First-principles data

antifluorite sodium monoxide
functional: DFT-PBEsol
Hill shear modulus: 32.10 GPa
Young's modulus (Voigt–Reuss–Hill average): 78.92 GPa
C11: 107.8 GPa
C12: 18.94 GPa
C44: 25.76 GPa

rock-salt indium monophosphide (Fm-3m)
functional: PET-OMAD-S (machine-learned potential)
Hill shear modulus: 37.85 GPa
Young's modulus (Voigt–Reuss–Hill average): 98.11 GPa
C11: 171.4 GPa
C12: 34.64 GPa
C44: 24.91 GPa
Poisson's ratio from the Hill-averaged bulk and shear moduli: 0.296
experiment: InP (F-43m): shear modulus 34.3 GPa (isotropic average of measured elastic constants), Young's modulus 89 GPa, Poisson's ratio 0.36

ScY2AlN4 (Cmmm)
functional: PET-OMAD-S (machine-learned potential)
Hill shear modulus: 115.4 GPa
Young's modulus (Voigt–Reuss–Hill average): 283.0 GPa
Poisson's ratio from the Hill-averaged bulk and shear moduli: 0.227
aggregate compressional wave velocity VP: 7.973 km s⁻¹
vt (polycrystal): 4.741 km s⁻¹
Debye temperature ΘD from the average sound velocity: 675.8 K

ScInN2 (P3m1)
functional: PET-OMAD-S (machine-learned potential)
Hill shear modulus: 46.84 GPa
Young's modulus (Voigt–Reuss–Hill average): 126.4 GPa
C11: 219.0 GPa
C12: 120.8 GPa
C13: 101.5 GPa
C33: 180.6 GPa

rock-salt barium monoselenide (Fm-3m)
functional: PET-OMAD-S (machine-learned potential)
Hill shear modulus: 20.59 GPa
Young's modulus (Voigt–Reuss–Hill average): 52.54 GPa
C11: 89.51 GPa
C12: 13.88 GPa
C44: 13.37 GPa
ω_max(Γ) of the simulation cell: 111.8 cm⁻¹

ScNi (Pm-3m), at 12 GPa
functional: PET-OMAD-S (machine-learned potential)
Hill shear modulus: 54.88 GPa
Young's modulus (Voigt–Reuss–Hill average): 147.5 GPa
C11: 208.6 GPa
C12: 132.2 GPa
C44: 69.94 GPa
Poisson's ratio from the Hill-averaged bulk and shear moduli: 0.344

Ba2Mg4SbAs3 (Cm)
functional: PET-OMAD-S (machine-learned potential)
Hill shear modulus: 29.44 GPa
Young's modulus (Voigt–Reuss–Hill average): 71.77 GPa
ω_max(Γ) of the simulation cell: 279.9 cm⁻¹
mixing enthalpy with respect to P-3m1 BaMg2Sb2 and P-3m1 BaMg2As2: 11.74 meV atom⁻¹
Poisson's ratio from the Hill-averaged bulk and shear moduli: 0.219
aggregate compressional wave velocity VP: 4.363 km s⁻¹

HgZnTe2 (P3m1)
functional: PET-OMAD-S (machine-learned potential)
Hill shear modulus: 15.74 GPa
Young's modulus (Voigt–Reuss–Hill average): 42.11 GPa
C11: 63.42 GPa
C12: 35.28 GPa
C13: 27.99 GPa
C33: 80.32 GPa

Rb2IBr (P4/mmm)
functional: PET-OMAD-S (machine-learned potential)
Hill shear modulus: 5.92 GPa
Young's modulus (Voigt–Reuss–Hill average): 15.31 GPa
ω_max(Γ) of the simulation cell: 92.40 cm⁻¹
mixing enthalpy with respect to Fm-3m RbI and Fm-3m RbBr: 15.08 meV atom⁻¹
Poisson's ratio from the Hill-averaged bulk and shear moduli: 0.293
aggregate compressional wave velocity VP: 2.401 km s⁻¹

sphalerite zinc monoselenide
functional: DFT-PBEsol
Hill shear modulus: 28.72 GPa
Young's modulus (Voigt–Reuss–Hill average): 75.23 GPa
C11: 89.61 GPa
C12: 54.05 GPa
C44: 39.61 GPa
experiment: shear modulus 29.1 GPa, Young's modulus 69 GPa, C11 80.96 GPa (cubic, single crystal, 298 K, constant E), C12 50.6 GPa (298 K), C44 44.1 GPa (298 K)

CuAu-ordered GaAlN2
functional: DFT-PBEsol
Hill shear modulus: 111.2 GPa
Young's modulus (Voigt–Reuss–Hill average): 280.5 GPa
C11: 383.4 GPa
C12: 53.27 GPa
C13: 153.7 GPa

anhydrite (anhydrous calcium sulfate)
functional: DFT-PBEsol
Hill shear modulus: 32.07 GPa
Young's modulus (Voigt–Reuss–Hill average): 82.74 GPa
Poisson's ratio from the Hill-averaged bulk and shear moduli: 0.290
aggregate compressional wave velocity VP: 6.027 km s⁻¹
vt (polycrystal): 3.277 km s⁻¹
experiment: shear modulus 29.1 GPa (anhydrite, isotropic polycrystal average), Young's modulus 87 GPa (anhydrite), Poisson's ratio 0.28 (anhydrite, isotropic polycrystal average), longitudinal speed of sound 6.01 km/s (anhydrite, isotropic polycrystalline average), transverse speed of sound 3.15 km/s (from the bulk and shear moduli)

rock-salt NaCl
functional: DFT-PBE
Hill shear modulus: 14.27 GPa
Young's modulus (Voigt–Reuss–Hill average): 35.67 GPa
C11: 47.65 GPa
C12: 11.84 GPa
C44: 12.25 GPa
ω_max(Γ) of the simulation cell: 173.3 cm⁻¹
experiment: shear modulus 14.8 GPa, Young's modulus 40.1 GPa, C11 48.7 GPa (single crystal, 300 K), C12 12.8 GPa (293 K), C44 12.6 GPa (single crystal, 298 K, adiabatic)

antifluorite dirubidium telluride (Fm-3m)
functional: PET-OMAD-S (machine-learned potential)
Hill shear modulus: 5.93 GPa
Young's modulus (Voigt–Reuss–Hill average): 15.34 GPa
C11: 21.12 GPa
C12: 8.04 GPa
C44: 5.55 GPa
Poisson's ratio from the Hill-averaged bulk and shear moduli: 0.294

zinc-blende BeS (F-43m)
functional: DFT-PBEsol
Hill shear modulus: 66.28 GPa
Young's modulus (Voigt–Reuss–Hill average): 162.1 GPa
C11: 160.7 GPa
C12: 66.07 GPa
C44: 83.05 GPa

scheelite-type lead tungsten oxide
functional: PET-OMAD-S (machine-learned potential)
Hill shear modulus: 23.04 GPa
Young's modulus (Voigt–Reuss–Hill average): 62.30 GPa
C11: 106.5 GPa
C12: 68.65 GPa
C13: 50.13 GPa
C33: 89.05 GPa

rock-salt SrTe (Fm-3m)
functional: DFT-PBEsol
Hill shear modulus: 21.92 GPa
Young's modulus (Voigt–Reuss–Hill average): 54.61 GPa
C11: 86.59 GPa
C12: 10.35 GPa
C44: 14.87 GPa

zinc-blende boron monophosphide (F-43m)
functional: DFT-PBEsol
Hill shear modulus: 163.6 GPa
Young's modulus (Voigt–Reuss–Hill average): 371.2 GPa
C11: 346.2 GPa
C12: 80.78 GPa
C44: 188.2 GPa
Poisson's ratio from the Hill-averaged bulk and shear moduli: 0.135
experiment: shear modulus 136 GPa, Young's modulus 324 GPa, C11 315 GPa (cubic, single crystal, 298 K), C12 100 GPa (293 K), C44 160 GPa (zincblende, 298 K, Brillouin scattering), Poisson's ratio 0.19

TiMoN (I-4m2)
functional: PET-OMAD-S (machine-learned potential)
Hill shear modulus: 105.7 GPa
Young's modulus (Voigt–Reuss–Hill average): 273.4 GPa
C11: 428.7 GPa
C12: 128.6 GPa
C13: 165.5 GPa
C33: 256.5 GPa

chalcopyrite copper thiogallate
functional: DFT-PBEsol
Hill shear modulus: 37.99 GPa
Young's modulus (Voigt–Reuss–Hill average): 99.58 GPa
C11: 118.5 GPa
C12: 71.57 GPa
C13: 72.21 GPa

Nb2VCN2 (P-6m2)
functional: MACE-MPA-0 (machine-learned potential)
Hill shear modulus: 104.0 GPa
Young's modulus (Voigt–Reuss–Hill average): 278.3 GPa
C11: 450.1 GPa
C12: 191.1 GPa
C13: 192.2 GPa
C33: 526.9 GPa

cubic sodium monosulfide, at 3 GPa
functional: DFT-PBEsol
Hill shear modulus: 19.89 GPa
Young's modulus (Voigt–Reuss–Hill average): 51.52 GPa
C11: 68.03 GPa
C12: 28.88 GPa
C44: 20.10 GPa
experiment: Na2S (antifluorite, Fm-3m) at ambient pressure: C11 81.4 GPa, C12 33.4 GPa, C44 21.3 GPa

Cd4TeSe3 (P-43m)
functional: PET-OMAD-S (machine-learned potential)
Hill shear modulus: 14.21 GPa
Young's modulus (Voigt–Reuss–Hill average): 38.76 GPa
ω_max(Γ) of the simulation cell: 176.6 cm⁻¹
mixing enthalpy with respect to F-43m CdTe and F-43m CdSe: 10.82 meV atom⁻¹
Poisson's ratio from the Hill-averaged bulk and shear moduli: 0.364
aggregate compressional wave velocity VP: 3.412 km s⁻¹

TiCoCu2 (P4mm)
functional: MACE-MPA-0 (machine-learned potential)
Hill shear modulus: 39.28 GPa
Young's modulus (Voigt–Reuss–Hill average): 108.8 GPa
C11: 176.3 GPa
C12: 164.9 GPa
C13: 127.1 GPa
C33: 235.8 GPa